Simulation summary

cesium silver niobium sulfide Cs2AgNbS4 (space group Fddd), (010) surface plane, 7.0 Å film by HSE => computed band gap 3.08 eV
ordered GaP0.5As0.5 (space group Pmc21) by TASK => computed band gap 1.89 eV [measured: GaP0.5As0.5 (alloy, F-43m): band gap = 2.0 eV (300 K)]
C1 Ge6 Si1 (space group Cm) by HSE => computed band gap 0.00 eV
Ge1 P1 Pt5 (space group P4/mmm) by DFT-LDA => computed band gap 0.00 eV
Ti4PtZn intermetallic, slab model of the (101) surface, about 9 Å thick by HSE => computed band gap 0.00 eV
Y5RuIr4 intermetallic (space group P4/mmm), (110) surface plane, 7.2 Å film by HSE => computed band gap 0.00 eV
cesium rhodium oxide Cs4RhO4 (space group I4/m), (100) surface plane, 17.2 Å film by r²SCAN+D3(BJ) (remark: not the ground state) => computed band gap 0.93 eV
Nb2WCN2 (space group P-6m2), (11-20) surface, 5.9 Å film by HSE => computed band gap 0.00 eV
VRh5 intermetallic, slab model of the (010) surface, about 11 Å thick, with Ru for the outermost Rh by HSE => computed band gap 0.00 eV
iron nickel selenide FeNiSe4 (space group C2/m) by DFT-LDA => computed band gap 0.00 eV
potassium copper silicide KCuSi2 (space group P4/mmm) by HSE => computed band gap 0.89 eV
tetragonal CsAgCl2 by r²SCAN+D3(BJ) => computed band gap 2.70 eV [measured: CsAgCl2 (Cmcm): optical gap = 4.38 eV (powder, indirect, microcrystals grown with NaCl additive (Na/Ag = 0.5), Tauc plot)]
(001)-oriented Cs3 F1 H2 surface (space group Immm), 13.0 Å film by BLYP (remark: doubtful) => computed band gap 2.74 eV
CsCoF3 (space group P63/mmc), (11-20) surface, 12.5 Å film by HSE (remark: doubtful: the run may have ended in a false, metastable or unconverged electronic or spin state) => computed band gap 4.12 eV
(001)-oriented N2 O1 Zr6 surface (space group Pnnm), 19.5 Å film by HSE => computed band gap 0.00 eV
Ag2CdSnTe2SSe (space group P1) by r²SCAN => computed band gap 0.27 eV